rock-salt TiC (Fm-3m) by DFT-PBEsol -> Poisson's ratio (Hill average) 0.217, longitudinal speed of sound in a polycrystal 10.16 km/s, transverse speed of sound in a polycrystal 6.109 km/s, elastic Debye temperature 937.4 K; vs measured: Poisson's ratio 0.19 (bulk value), longitudinal speed of sound 10.12 km/s (ceramic, ultrasonic pulse-echo), transverse speed of sound 6.1 km/s (ceramic, 96% dense, pulse-echo ultrasonic), Debye temperature 916 K (single crystal)
NaCl-type sodium hydride by DFT-PBE -> Poisson's ratio (Hill average) 0.175, longitudinal speed of sound in a polycrystal 5.904 km/s, transverse speed of sound in a polycrystal 3.706 km/s, elastic Debye temperature 502.6 K
c-boron arsenide by DFT-PBEsol -> Poisson's ratio (Hill average) 0.148, Vickers hardness (empirical estimate) 19.48 GPa, longitudinal speed of sound in a polycrystal 7.713 km/s, transverse speed of sound in a polycrystal 4.957 km/s, elastic Debye temperature 679.7 K; vs measured: Poisson's ratio 0.22 (cubic), microindentation hardness 19 GPa (sphalerite, approximate value), Debye temperature 800 K (zincblende)
zinc-blende CdTe (F-43m), at 1.5 GPa by DFT-PBEsol -> Poisson's ratio (Hill average) 0.373, longitudinal speed of sound in a polycrystal 3.318 km/s, transverse speed of sound in a polycrystal 1.493 km/s, elastic Debye temperature 156.2 K; vs measured: CdTe (zincblende, F-43m) at ambient pressure: Poisson's ratio 0.41, longitudinal speed of sound 3.4 km/s (300 K), transverse speed of sound 1.7 km/s (300 K), Debye temperature 160 K (calorimetric, low-temperature limit)
rock-salt sodium fluoride (No. 225) by DFT-PBE -> Poisson's ratio (Hill average) 0.231, longitudinal speed of sound in a polycrystal 5.655 km/s, transverse speed of sound in a polycrystal 3.345 km/s, elastic Debye temperature 469.8 K; vs measured: Poisson's ratio 0.24 (single crystal, 300 K, isotropic average of handbook single-crystal elastic constants), longitudinal speed of sound 5.66 km/s (rock salt, polycrystal), transverse speed of sound 3.34 km/s (rock salt, polycrystal), Debye temperature 492 K (cubic, single crystal)
K (Im-3m) by DFT-PBE -> Poisson's ratio (Hill average) 0.348; vs measured: Poisson's ratio 0.35 (bcc)
B3 zinc oxide by DFT-PBEsol -> Poisson's ratio (Hill average) 0.379, longitudinal speed of sound in a polycrystal 5.887 km/s, transverse speed of sound in a polycrystal 2.603 km/s, elastic Debye temperature 384.4 K; vs measured: ZnO (P63mc): Poisson's ratio 0.358 (single crystal), transverse speed of sound 2.84 km/s (Voigt-Reuss-Hill average of measured elastic constants), Debye temperature 419 K (298 K, from elastic constants, sound velocities); ZnO (hexagonal, point group 6mm, P63mc): longitudinal speed of sound 6400 m/s (single crystal, extensional mode)
rock-salt lanthanum phosphide (No. 225) by DFT-PBEsol -> Poisson's ratio (Hill average) 0.253, longitudinal speed of sound in a polycrystal 5.143 km/s, transverse speed of sound in a polycrystal 2.958 km/s, elastic Debye temperature 327.3 K
HfTa3C4 (No. 221) by DFT-PBEsol -> Poisson's ratio (Hill average) 0.207, longitudinal speed of sound in a polycrystal 6.673 km/s, transverse speed of sound in a polycrystal 4.057 km/s, elastic Debye temperature 596.3 K
B1 potassium fluoride by DFT-PBEsol -> Poisson's ratio (Hill average) 0.272, longitudinal speed of sound in a polycrystal 4.759 km/s, transverse speed of sound in a polycrystal 2.665 km/s, elastic Debye temperature 332.7 K; vs measured: Poisson's ratio 0.275 (NaCl structure, polycrystal, 298 K, Voigt-Reuss-Hill average of single-crystal constants, from single-crystal elastic constants), longitudinal speed of sound 4.618 km/s (rock salt, 295 K, Hill average of single-crystal constants, ultrasonic pulse), transverse speed of sound 2.609 km/s (rock salt, 298 K, Hill average of single-crystal constants, ultrasonic pulse), Debye temperature 336 K (calorimetric, low-temperature limit)
B2 cesium chloride by DFT-r2SCAN -> Poisson's ratio (Hill average) 0.251, longitudinal speed of sound in a polycrystal 2.921 km/s, transverse speed of sound in a polycrystal 1.684 km/s, elastic Debye temperature 169.4 K; vs measured: Poisson's ratio 0.264 (isotropic value compiled from measured elastic data), longitudinal speed of sound 2.809 km/s (CsCl type, 298 K, Hill average from single-crystal constants, ultrasonic pulse), transverse speed of sound 1.594 km/s (CsCl type, 286 K, Hill average from single-crystal constants, ultrasonic pulse), Debye temperature 180 K (calorimetric, approximate high-temperature limit)
clausthalite (lead selenide), at p = 2 GPa by DFT-PBE -> Poisson's ratio (Hill average) 0.274, longitudinal speed of sound in a polycrystal 3.399 km/s, transverse speed of sound in a polycrystal 1.897 km/s, elastic Debye temperature 205.1 K; vs measured: PbSe (Fm-3m) at ambient pressure: Poisson's ratio 0.27 (polycrystal, PECS sintered), longitudinal speed of sound 3200 m/s (300 K, ultrasonic pulse-echo), transverse speed of sound 1750 m/s (300 K, ultrasonic pulse-echo); PbSe (cubic, Fm-3m) at ambient pressure: Debye temperature 138 K (single crystal)
rock-salt MgSe (Fm-3m) by DFT-PBEsol -> Poisson's ratio (Hill average) 0.221, longitudinal speed of sound in a polycrystal 5.424 km/s, transverse speed of sound in a polycrystal 3.246 km/s, elastic Debye temperature 392.8 K
B1 yttrium nitride by DFT-PBEsol -> Poisson's ratio (Hill average) 0.200, longitudinal speed of sound in a polycrystal 7.568 km/s, transverse speed of sound in a polycrystal 4.636 km/s, elastic Debye temperature 627.7 K
cubic perovskite cesium calcium fluoride by DFT-PBEsol -> Poisson's ratio (Hill average) 0.269, longitudinal speed of sound in a polycrystal 4.676 km/s, transverse speed of sound in a polycrystal 2.631 km/s, elastic Debye temperature 331.8 K
pyrite iron disulfide (No. 205) by DFT-PBEsol -> Poisson's ratio (Hill average) 0.175, longitudinal speed of sound in a polycrystal 8.551 km/s, transverse speed of sound in a polycrystal 5.369 km/s, elastic Debye temperature 756.2 K; vs measured: Poisson's ratio 0.15 (pyrite, isotropic polycrystalline average), longitudinal speed of sound 8.1 km/s (pyrite, isotropic polycrystalline average), transverse speed of sound 5.18 km/s (pyrite), Debye temperature 645 K (calorimetric, from T^3 region of heat capacity)